Computed values

Crystal	Symmetry	Method	E_form [eV atom⁻¹]	lab value
Sr2SnSe5	P21212	PBEsol	-1.20	-
tetragonal WSi2	-	optB86b-vdW	-0.32	formation enthalpy = -92 kJ/mol, or -0.318 eV/atom (MoSi2-type, C11b, 298 K)
α-PdSn2	-	PET-MAD (a learned potential that was trained on r2SCAN), at its own relaxed structure and not DFT's	-0.33	formation enthalpy = -150 kJ/mol (at 300 K, by direct drop calorimetry)
Fe2(SeO3)3	No. 176	LAK	-1.21	Fe2(SeO3)3 (phase not stated): formation enthalpy = -1706.2 kJ/mol (298 K)
Tl2TeBr6	No. 128	MS2	-0.59	-
trigonal SbI3	-	HSE06, corrected for spin-orbit coupling	-0.37	formation enthalpy = -100 kJ/mol (BiI3 type)
Cs2W3O9(TeO3)	P63	r2SCAN0	-2.12	-
pyrite-type RhSe2	Pa-3	vdW-DF3-opt2	-0.43	-
alpha-BeCl2	No. 72	HSEsol	-1.57	formation enthalpy = -490 kJ/mol, or -1.693 eV/atom (powder, 298 K, reaction calorimetry)
brownmillerite-type Ca2Fe2O5	-	rev-vdW-DF2	-2.25	formation enthalpy = -2130.1 kJ/mol (298 K)
rock-salt UN	-	r2SCAN+rVV10	-1.55	formation enthalpy = -1.497 eV per atom (give or take 0.061, by oxide melt solution calorimetry)
α-Rh2O3	-	HSE06	-0.88	Rh2O3 (phase not stated): formation enthalpy = -0.7939 eV/atom (298 K)